Formula & Space group & Functional & Cell volume per atom [Å³ per atom] & measured \\
\hline
Sc2O3 & Pbcn & rigid-ion Morse (force field) & 11 & Sc2O3 (Ia-3): volume 11.80 Å³/atom (diffraction) \\
AlBAs2 & P-4m2 & r2SCAN & 18 & - \\